- HfI6Ru in P-31m, (0001) in-plane biaxial strain of -1.5%: HISS computed band gap 2.92 eV
- InN in F-43m, -1% uniaxial strain along [110]: HSEsol computed band gap 0.39 eV [measured: unstrained InN (zincblende, F-43m): band gap = 0.61 eV (direct)]
- AuMnRhTa in I-4m2, same cell size and shape as TaRhNiMn: r2SCAN magnetic moment 0.00 μB/atom
- Sn3GeS2Se6 in P3m1, -1.2% uniaxial strain along [1-100]: SevenNet-0+D3(BJ) (machine-learned potential) energy relative to the unstrained cell 0.757 meV/atom, uniaxial stress, positive in tension -0.820 GPa
- Hg3Cd3SeTe5 in P3m1: r2SCAN density 6.661 g/cm³, mean distance to the nearest neighbour 2.797 Å, lattice constant a 4.595 Å, lattice constant c 22.58 Å, mean distance from the Hg site to its 4 nearest neighbours 2.818 Å
- rock-salt GaN in Fm-3m: GFN1-xTB (tight binding) volume 11.0 Å³/atom [measured: GaN (P63mc): volume = 11.52 Å³/atom (diffraction)]
- AgTaZr in Cmme: r2SCAN bulk modulus 120 GPa
- Cd2S2TeZn in P3m1: PBEsol bulk modulus 54 GPa
- CsHIORb in Cm: SCAN0 (remark: doubtful: the cells may differ in a second way, such as a distortion that only some of them made, so their differences needn't come from the stated change) computed smallest direct gap 5.692 eV
- MnFe in P-6m2: PET-OMAD-S (machine-learned potential) (remark: without LO-TO splitting) highest zone-center phonon 275 cm-1
- BiMnO6Sb in P312: HSE06 formation energy -1.23 eV/atom
- AlAuTe2 in I-42d: LAK volume 31.5 Å³/atom
- CdPbS3Sn in P3m1: N12 formation energy -0.38 eV/atom
- AsLaZn in P63/mmc: r2SCAN volume 22.5 Å³/atom
- AlMoV4 in P4/mmm: r2SCAN volume 13.9 Å³/atom
- MoTe4V in P-6m2, -3% [1-100] uniaxial strain: optB88-vdW magnetic moment 0.16 μB/atom
- C3HfTi2 in P-3m1, P = 15 GPa: AM05 density of states within about 0.4 eV of the Fermi level 0.125 states/eV per atom
- AlGe2InLa in P3m1: PET-OMAD-S (machine-learned potential) lowest optical phonon at the zone centre (negative if imaginary) 75.43 cm⁻¹
- Br4GaHg in P-1, P = 6 GPa: HSE06+D3(BJ) volume 24.6 Å³/atom
- SrY2O4 in Fd-3m, on the lattice of SrIn2O4: DD-RSH-CAM computed smallest direct gap 7.564 eV [measured: unstrained SrY2O4 (Pnma): band gap = 6.1 eV (vacuum-ultraviolet reflectance)]
- CaCuP in P63/mmc: MS1 volume 18.7 Å³/atom
- F6MgRh in R-3: mBEEF magnetic moment 0.12 μB/atom
- AgInNa2Se2 in P-6m2: r2SCAN density 4.966 g/cm³, mean distance to the nearest neighbour 2.987 Å, lattice constant a 4.915 Å, lattice constant c 6.817 Å, mean distance from the In site to its 3 nearest neighbours 2.838 Å
- AlBaSrZn in R3m: r2SCAN resistivity at 300 K 99.0 μΩ cm
- orthorhombic BF4Na: PET-OMat-S (machine-learned potential) volume 12.6 Å³/atom [measured: volume = 12.11 Å³/atom (diffraction)]
- wurtzite GaP, (10-10) in-plane biaxial strain of -0.75%: r2SCAN+D3(BJ)-ATM computed band gap 1.64 eV [measured: GaP (wurtzite, P63mc): band gap = 2.13 eV (nanostructure, 4 K)]
- BaYCuSe3 in Cmcm, -3% biaxial strain in the (001) plane, other dimensions held: PBEsol lowest optical phonon at the zone centre (negative if imaginary) 49.38 cm⁻¹
- t-HfO2, (001) in-plane biaxial strain of -2.4%: PET-OMAD-S (machine-learned potential) volume 10.5 Å³/atom [measured: unstrained HfO2 (P21/c): volume = 11.53 Å³/atom (diffraction)]
- Al3Hf2Ir3Mg3Zr in Imm2: r2SCAN (remark: doubtful) hole mass (harmonic mean over directions) 0.613 m_e
- BaF6V2 in P-31m: SevenNet-l3i5 (machine-learned potential) (remark: not the ground state) elastic constant C44 26.75 GPa, Poisson's ratio (Hill average) 0.356, longitudinal speed of sound in a polycrystal 4.820 km/s, transverse speed of sound in a polycrystal 2.279 km/s, elastic Debye temperature 295.3 K
- F6PbPd in R-3: HSE12s+SOC (remark: doubtful: it relaxed to a cell whose proportions differ from the given one's by over 8%) lowest optical phonon at the zone centre (negative if imaginary) 34.15 cm⁻¹
- MgSb2 in Immm: PBEsol density of states within about 0.2 eV of the Fermi level 0.383 states/eV per atom, shear modulus (Hill average) 25.36 GPa, Young's modulus (Hill average) 66.12 GPa, Poisson's ratio (Hill average) 0.304, longitudinal speed of sound in a polycrystal 3.939 km/s, transverse speed of sound in a polycrystal 2.092 km/s